compound; space group; case; theory; remark; result; expt.
ordered Hf0.75Zr0.25IrNi; Cm; -; r2SCAN+rVV10; -; volume per atom 15.5 Å3/atom; -
Ga5AlSn; P4/mmm; neutral C interstitial, 28-atom cell, from the pure elements; GGA-PBEsol; doubtful; formation energy E_f 4.45 eV; -
Ag4Sn3Se8; R-3m; neutral Va_Sn center, 30-atom host supercell, chemical potentials taken from the elemental phases; rev-vdW-DF2; doubtful: it includes the strain energy of another functional's geometry; formation energy E_f 1.81 eV; -
Hf4NbC4; I4/m; neutral Ne_i center, 36-atom supercell; GGA-PBEsol; -; average DOS within approximately ±0.4 eV of the Fermi level 0.360 states/eV per atom; -
InGa7Se6S2; P3m1; Pb substituting for In, 1 in 4; HSE06+D3(BJ); doubtful; "calculated maximum bandgap in the neighbourhood of the Fermi energy 0.542 eV; net μ_spin per cell 0.500 Bohr magnetons; largest atomic spin magnetic moment 0.115 Bohr magnetons"; -
Cd2SSe; I41/amd; -; OFR2; -; average DOS within approximately ±0.2 eV of the Fermi level 0.153 states/eV per atom; -
Co4Ni3Pt2Cu; Cm; -; PET-OMat-S (machine-learned potential); -; "polycrystalline shear wave velocity 2.544 km/s; Debye temperature from elastic wave velocities 369.9 K"; -
Rb2OsF6; Fm-3m; -; LDA; -; magnetic moment per atom 0.22 μB per atom; -
PtAg2; P-3m1; (10-11) surface plane, d_slab = 4.6 Å; MGGAC; -; vacuum work function 4.87 eV; -
GdNbO4; I41/a; (001) surface, 5.5 Å film; HSEsol; -; calculated energy gap 5.71 eV; bulk GdNbO4 (monoclinic fergusonite, C2/c): band gap = 4.93 eV (powder, UV-vis diffuse reflectance)
cubic ZnS; -; Sc_Zn center, 1 of 27 replaced; HSE; doubtful: it includes the strain energy of another functional's geometry; substitutional energy -0.34 eV; -
Ge4Bi3InTe10; Pm; neutral Ge_Te center (site 10 of 10), 36-atom supercell; HSEsol; doubtful: the average over energy may be far from the value at the Fermi level itself, and can even change the other way; average DOS within approximately ±0.4 eV of the Fermi level 0.220 states/eV per atom; -
TiSi4C5; Cm; P_C center (site 3 of 5), x_P = 10%; r²SCAN; -; "lattice parameter a 10.64 Å; lattice parameter b 3.175 Å; lattice parameter c 7.868 Å; average distance from the dopant site to its 4 nearest neighbors 2.203 Å; per-atom volume change ΔV/V0 5.792 %"; -
TaPt2; I4/mmm; (110) surface plane, d_slab = 4.8 Å; HSE; -; average DOS within approximately ±0.2 eV of the Fermi level 0.560 states/eV per atom; -
Co2WSi2; Fmmm; -; WC; -; calculated energy gap 0.00 eV; -
Ta2Co2AlSb; I-42d; (110) surface plane, d_slab = 10.2 Å; GGA-PBEsol; -; vacuum work function 4.39 eV; -
D019 MoCo3; P63/mmc; V substituting for Co, 1 in 18; SevenNet-l3i5 (machine-learned potential); -; substitutional energy 0.16 eV; -
Y3RuO7; C2221; Lu substituting for Y (6-fold site), 1 in 12; GGA-PBEsol; not the ground state; substitutional energy 0.35 eV; -
BaMg2Au; Cmcm; (001) surface plane, d_slab = 8.4 Å; r²SCAN; -; vacuum work function 3.16 eV; -
CrZrTaC3; Imm2; -; r²SCAN; -; volume per atom 11.2 Å3/atom; -
GdAl2Si2; P-3m1; (11-20) surface plane, d_slab = 4.2 Å; SevenNet-l3i5 (machine-learned potential); -; E_surf 1.05 J/m^2; -
Ta2NbWRu2; Cmmm; (100) surface, 8.9 Å film; GGA-PBEsol; -; average DOS within approximately ±0.2 eV of the Fermi level 0.862 states/eV per atom; -
Sc2Hf2N3; C2/m; -; LDA; doubtful: it includes the strain energy of another functional's geometry; E_f -2.22 eV/atom; -
Y6ScGaN8; P2/m; neutral Li interstitial, 32-atom cell; HSE; -; "calculated maximum bandgap in the neighbourhood of the Fermi energy 1.043 eV; calculated electronic gap between occupied and empty levels 0.000 eV"; -